Within DFT-HSE06, NaLi5Ga7AlSb2Te12 [P1, No. 1] is found to have a calculated band-gap energy (incl. SOC) of 1.71 eV.
Within r²SCANh, Sr24W8PN31 [Cm, No. 8] is found to have a calculated band-gap energy (incl. SOC) of 3.01 eV, a ρ_calc of 5.32 g/cm³ and an E_compound − E_competing phases of 60 meV atom⁻¹.
Bi2Sc3SbO12 [P2/c, No. 13] was studied in DFT-HSE06, where its calculated band-gap energy (incl. SOC) equals 2.96 eV.
Ag8CuMg15Ga7SnS32 [P1, No. 1] was studied in HSEsol, where its calculated band-gap energy (incl. SOC) equals 2.12 eV, its ρ_calc equals 3.50 g/cm³ and its E_compound − E_competing phases equals 32 meV atom⁻¹.
Within HSE06+D3, GeAsS3F [C2/m, No. 12] is found to have a calculated band-gap energy (incl. SOC) of 2.89 eV.
CdV7F16 [Immm] was studied in r²SCAN+U, where its calculated band-gap energy (incl. SOC) equals 1.61 eV.
Within DFT-HSE06, Ag2GeS3 [Cmc21, No. 36] is found to have a calculated band-gap energy (incl. SOC) of 1.63 eV. When Ag2GeS3 (Cmc21) is measured, the band gap is 1.98 eV (optical absorption edge).
Cs4Sb4TeS7 [P-1, No. 2] was studied in DFT-HSE06, where its calculated band-gap energy (incl. SOC) equals 2.31 eV.
Within r²SCANh, AgMg23W7TcO48 [P1, No. 1] is found to have a calculated band-gap energy (incl. SOC) of 1.63 eV and an E_compound − E_competing phases of 80 meV atom⁻¹.
ordered ZnSe0.125S0.875 [Pm, No. 6] was studied in DFT-HSE06, where its calculated band-gap energy (incl. SOC) equals 3.06 eV.
Within r²SCANh, Zn4Be12PoSe15 [R3m, No. 160] is found to have a calculated band-gap energy (incl. SOC) of 2.89 eV and an E_compound − E_competing phases of 53 meV atom⁻¹.
In7Ga8SbP16 [I-42m, No. 121] was studied in r²SCANh, where its calculated band-gap energy (incl. SOC) equals 0.57 eV, its ρ_calc equals 4.45 g/cm³ and its E_compound − E_competing phases equals 94 meV atom⁻¹.
Within DFT-HSE06, Ba12Lu22AgScO48 [Pm, No. 6] is found to have a calculated band-gap energy (incl. SOC) of 1.53 eV.
CuMg31Ti7NbN32 [P1, No. 1] was studied in r²SCANh, where its calculated band-gap energy (incl. SOC) equals 2.04 eV.
Within r²SCANh, Y12AuTa3O28 [P2, No. 3] is found to have a calculated band-gap energy (incl. SOC) of 2.65 eV, a ρ_calc of 6.46 g/cm³ and an E_compound − E_competing phases of 19 meV atom⁻¹.
Li23Zr12N23 [R3] was studied in DFT-HSE06, where its calculated band-gap energy (incl. SOC) equals 1.61 eV.